{"compound": "spinel sodium tungstate", "method": "HSE06", "theoretical band gap [eV]": 6.76}
{"compound": "monoclinic NaMgPO4 (sodium magnesium phosphate)", "space_group": "P21/c", "method": "HSE06", "theoretical band gap [eV]": 6.55}
{"compound": "tetragonal CeRuSi3", "space_group": "I4mm", "method": "r²SCAN", "theoretical band gap [eV]": 0.00, "lab value": "band gap 0 eV (a metal, no gap)"}
{"compound": "monoclinic Tl4SeCl2", "space_group": "Cc", "method": "r²SCAN+rVV10", "theoretical band gap [eV]": 1.37}
{"compound": "tetragonal BaCu2S2", "space_group": "I4/mmm", "method": "HSE06", "theoretical band gap [eV]": 1.42, "lab value": "BaCu2S2 (phase not stated): band gap 2.3 eV"}
{"compound": "orthorhombic Cs2(CN)(N3)", "space_group": "Pnma", "method": "HSE06", "theoretical band gap [eV]": 5.64}
{"compound": "tetragonal CsMgP", "space_group": "P4/nmm", "method": "DD-r²SCANH with spin-orbit coupling", "theoretical band gap [eV]": 2.38}
{"compound": "tetragonal Rb2BaF4", "space_group": "I-42d", "method": "r²SCAN", "theoretical band gap [eV]": 7.27}
{"compound": "rhombohedral NaTaN2", "space_group": "R-3m", "method": "r²SCAN", "theoretical band gap [eV]": 1.64}
{"compound": "cubic LiPt2", "space_group": "Fd-3m", "method": "PBEsol", "theoretical band gap [eV]": 0.00}
{"compound": "rhombohedral GaBr3Cl6", "space_group": "R-3", "method": "HSE06", "theoretical band gap [eV]": 3.26}
{"compound": "TlAg2InTe4", "space_group": "I-42m", "method": "HSE06", "theoretical band gap [eV]": 0.17}
{"compound": "rhombohedral TlBS2", "space_group": "R-3c", "method": "HSE06 with spin-orbit coupling", "theoretical band gap [eV]": 2.43}
{"compound": "Na2O", "space_group": "Fm-3m", "method": "HSE06", "theoretical band gap [eV]": 3.54}
{"compound": "cubic AlSb (aluminum antimonide)", "space_group": "F-43m", "system": "start: r²SCAN", "method": "GW (G0W0 from r²SCAN)", "theoretical band gap [eV]": 1.99, "lab value": "band gap 1.6 eV"}
{"compound": "cubic Pt2Al3Si", "space_group": "Pn-3m", "method": "r²SCAN+rVV10", "theoretical band gap [eV]": 0.00}
{"compound": "cubic Mg3Sb", "space_group": "Pm-3m", "method": "r²SCAN", "theoretical band gap [eV]": 0.00}
{"compound": "trigonal MoCu3Be8", "space_group": "P3m1", "method": "r²SCAN", "theoretical band gap [eV]": 0.00}
{"compound": "rhombohedral Y2CO", "space_group": "R-3m", "method": "HSE06", "theoretical band gap [eV]": 0.37}
{"compound": "tetragonal SrB2C2", "space_group": "I4/mcm", "system": "start: HSE06", "method": "GW (G0W0 from HSE06)", "theoretical band gap [eV]": 1.07}
{"compound": "hexagonal Mg5Hg3", "space_group": "P63/mcm", "method": "r²SCAN+rVV10", "theoretical band gap [eV]": 0.00, "lab value": "band gap 0 eV (hP16 (Mn5Si3 type), a metal, no gap)"}
{"compound": "monoclinic CaBiS2I", "space_group": "C2/m", "method": "an optimally tuned hybrid with spin-orbit coupling", "theoretical band gap [eV]": 2.45}
{"compound": "orthorhombic GeP2S", "space_group": "Pmn21", "method": "HSE06", "theoretical band gap [eV]": 1.00}
{"compound": "trigonal LaBiO2S", "space_group": "P3m1", "method": "HSE06", "theoretical band gap [eV]": 3.49}
{"compound": "LiMnAuTe2", "space_group": "P3m1", "method": "HSE06", "theoretical band gap [eV]": 1.20}
{"compound": "triclinic SrSb2O2S2", "space_group": "P-1", "method": "HSE06", "theoretical band gap [eV]": 1.81}
{"compound": "NbBO4", "space_group": "I41/a", "method": "DD-r²SCANH with spin-orbit coupling", "theoretical band gap [eV]": 4.28}
{"compound": "tetragonal CsCaAs", "space_group": "P4/nmm", "method": "HSE06", "theoretical band gap [eV]": 2.29}
{"compound": "GdFeO3-type BiRhO3", "method": "HSE06", "theoretical band gap [eV]": 1.71, "lab value": "band gap 1.3 eV (powder, diffuse reflectance)"}
{"compound": "YAu3", "space_group": "Pmmn", "method": "r²SCAN", "theoretical band gap [eV]": 0.00}
{"compound": "rhombohedral CdS (cadmium sulphide)", "space_group": "R3m", "method": "HSE06+D3", "theoretical band gap [eV]": 2.10, "lab value": "CdS (P63mc): band gap 2.42 eV (bulk)"}
{"compound": "NaMgCoH6", "space_group": "F-43m", "method": "HSE06", "theoretical band gap [eV]": 4.45}